Simulation summary

According to DFT-LDA, BaCuIrAs2 (I-4m2) has a volume of 20 Å³ per atom.
At the DFT (PBEsol) level, ScAlO3 (Cm) (-2.4% uniaxial strain along [001]) shows a volume of 11 Å³ per atom. Measurements on unstrained ScAlO3 (Pnma) find a volume of 9.30 Å³/atom (diffraction).
According to PET-OMat-S (machine-learned potential), RuCo4Ni2 (Cm) (+1.6% biaxial strain in the (010) plane) has a volume of 12 Å³ per atom.
According to MACE-MPA-0+D3(BJ) (machine-learned potential), 1T-SnSSe (external pressure of 1 GPa) has a volume of 23 Å³ per atom.
According to DFT (PBEsol), β-quartz GeO₂ (P6₂22) has a volume of 17 Å³ per atom. Experimentally, GeO2 (P42/mnm) has a volume of 9.26 Å³/atom (diffraction).
At the PET-MAD-S 1.6 (machine-learned potential) level, rhombohedral Ti₂CN (R3̄m) shows a volume of 10 Å³ per atom.
At the DFT-LDA level, monoclinic PdCoSi₂ (P2₁/m) shows a volume of 13 Å³ per atom.
According to DFT (PBEsol), tetragonal Li₂MnCoP₂ (P4̄m2) ((001) biaxial strain, ε = -0.5%) has a volume of 13 Å³ per atom.
At the r²SCAN+D4 level, tetragonal LiOH (P4/nmm) shows a volume of 9 Å³ per atom. Measurements on it find a volume of 9.08 Å³/atom (diffraction).
At the DFT (PBE) level, cubic GeC₇ (P4̄3m) ((001) biaxial strain, ε = +1%) shows a volume of 7 Å³ per atom.
At the SevenNet-0 (machine-learned potential) level, tetragonal Ba₂ZrTiO₆ (P4mm) shows a volume of 14 Å³ per atom.
According to DFT (PBEsol), Nb₂CAl MAX phase (P6₃/mmc) has a volume of 14 Å³ per atom.
According to SevenNet-l3i5 (machine-learned potential), tetragonal Sr₂TiTaO₆ (P4/mmm) has a volume of 13 Å³ per atom.
According to RPBE, Al4PN3 (P-43m) has a volume of 13 Å³ per atom.
According to MACE-MPA-0 (machine-learned potential), orthorhombic ordered ZnSe₀.₅Te₀.₅ (Pmc2₁) has a volume of 27 Å³ per atom.
According to MACE-MPA-0 (machine-learned potential), orthorhombic Pb₂SbNbO₆ (Pmm2) has a volume of 18 Å³ per atom.